First-principles data

TaSc$_{3}$N$_{4}$ (Pm-3m) by r²SCAN → bulk modulus B 253 GPa
LiNbO3-type SnMgO$_{3}$, temperature: 300, mass of: Mg, mass: 65.4 by Boltzmann equation in r2SCAN, with Mg's mass set to 65.4 → directionally averaged κ$_{L}$ at room temperature from the r2SCAN phonon BTE with one element's mass altered 16.25 W/(m K), lattice thermal conductivity along the most conductive direction at room temperature (BTE, r2SCAN, atomic mass of one element changed) 18.13 W/(m K), smallest principal component of the lattice thermal conductivity tensor at room temperature from the Boltzmann transport equation with r²SCAN and a modified mass for one element 15.31 W/(m K), κ$_{lat}$ anisotropy ratio (max/min) at room temperature from the r2SCAN phonon BTE with mass substitution on a single element 1.18, κ$_{lat}$ (avg., isotopically pure, 300 K, r2SCAN-BTE, mass of one element modified) 16.63 W/(m K), mean fractional linewidth ⟨Γ/ω⟩ at room temperature from the phonon BTE (r2SCAN, one element assigned a different mass) 1.40 %
InGa2Te3 (C2/m) by HSE06, with r2SCAN's spin-orbit correction → theoretical photodiode band gap 1.55 eV
Mg$_{2}$CaSb$_{2}$ (P-3m1) by r²SCAN → V/N 28 Å³/atom [observed: volume 28.51 Å³/atom (diffraction)]
RbH$_{3}$P$_{2}$O$_{6}$ (P-1) by r2SCAN+rVV10 → enthalpy of formation -1.8 eV/atom
IrCrO$_{4}$ (I4$_{1}$md) by r²SCAN → bulk modulus B 253 GPa
ZrBa$_{6}$O$_{8}$ (Fm-3m) by r²SCAN → V/N 21 Å³/atom
Cr$_{2}$BaO$_{6}$ (Cmcm) by r2SCAN+U → ρ$_{calc}$ 4.33 g/cm^3, formation energy with respect to competing phases 81 meV atom⁻¹
FeCaOSe (Pnma) by a symmetry test for piezoelectricity → maximum electromechanical coupling coefficient k_t² 0.0 %, maximum longitudinal piezoelectric strain coefficient 0.0 pC/N, magnitude of the longitudinal piezoelectric coefficient d$_{33}$ along c 0.0 pC/N, maximum longitudinal piezoelectric constant e$_{33}$ 0.00 C/m², largest transverse piezoelectric stress coefficient e$_{31}$,f of a film clamped in plane 0.00 C/m², piezoelectric voltage coefficient g$_{33}$ along the direction of its maximum 0.0 mV m/N
AlZr$_{3}$N (Cmcm) by anisotropic Eliashberg theory in r2SCAN → anisotropic Migdal–Eliashberg critical temperature T$_{c}$ (r²SCAN, SOC-corrected where applicable) 0.2 K
Cr$_{3}$ScMg$_{2}$Se$_{8}$ (R-3m) by r²SCAN → shear elastic modulus 26 GPa, elastic modulus 70 GPa
Ag2O3 (Fdd2), temperature: 300 by Boltzmann equation in PET-MAD, on a structure that the potential relaxed and DFT didn't → Tr(κ$_{L}$)/3 at room temperature (BTE, ML interatomic potential) 18.55 W/(m K), lattice contribution to the thermal conductivity at room temperature, maximum over all directions (Boltzmann transport, machine-learnt potential) 23.28 W/(m K), lattice thermal conductivity along the least conductive direction at room temperature (BTE, machine-learned potential) 12.71 W/(m K), max-to-min anisotropy ratio of the phonon thermal conductivity at room temperature from BTE calculations with a machine-learned force field 1.83, average isotopically pure lattice thermal conductivity at room temperature (BTE, machine-learning potential) 18.83 W/(m K), mean relative phonon linewidth at room temperature (BTE, machine-learning potential) 0.59 %
wurtzite GaAs by Boltzmann equation in r2SCAN → off-diagonal fraction κ$_{OD}$/κ$_{L}$ at room temperature (BTE, r2SCAN) 0.00 %, ratio of maximum to minimum directional lattice thermal conductivity at room temperature from the Boltzmann transport equation with the r2SCAN functional 1.05, r2SCAN phonon thermal conductivity κ$_{ph}$ in the direction of poorest heat conduction at room temperature 36.5 W/(m K), mean relative phonon linewidth at room temperature (BTE, r2SCAN) 0.50 %, r2SCAN BTE lattice thermal conductivity at room temperature, averaged over x, y and z 37.86 W/(m K) [observed: GaAs (F-43m): thermal conductivity 0.46 W/(cm K) (high resistivity)]
ZnCd$_{2}$S$_{3}$ (Cmc2$_{1}$), carriers: holes, per-atom: 0.1 by r²SCAN → r2SCAN T$_{c}$ for p-type doping of 0.1 holes per atom 0.0 K, r2SCAN-based critical temperature for superconductivity in anisotropic theory under p-type doping of 0.1 holes per atom 0.0 K, r2SCAN electron-phonon coupling constant λ at a doping of 0.1 holes per atom 0.20, logarithmic average frequency of the Eliashberg function α²F(ω) from r2SCAN with 0.1 doped holes per atom 8.2 meV
BeHgSe$_{2}$ (I-42d) by Boltzmann equation in r2SCAN → off-diagonal fraction κ$_{OD}$/κ$_{L}$ at room temperature (BTE, r2SCAN) 8.34 %, ratio of maximum to minimum directional lattice thermal conductivity at room temperature from the Boltzmann transport equation with the r2SCAN functional 1.10, smallest principal value of the lattice thermal conductivity tensor at room temperature from the Boltzmann transport equation with r²SCAN 1.41 W/(m K), mean relative phonon linewidth at room temperature (BTE, r2SCAN) 3.19 %, r2SCAN BTE lattice thermal conductivity at room temperature, averaged over x, y and z 1.51 W/(m K)
RbZn4P3 (P4/mmm) by derived from AMSET without the carriers' screening of phonons (r2SCAN's bands fitted to HSE06's, with spin-orbit coupling), and from the phonons' Boltzmann equation (r2SCAN+rVV10) → ZT_max (n-type, T = 900 K, κ$_{ph}$ scaled from 300 K) 0.525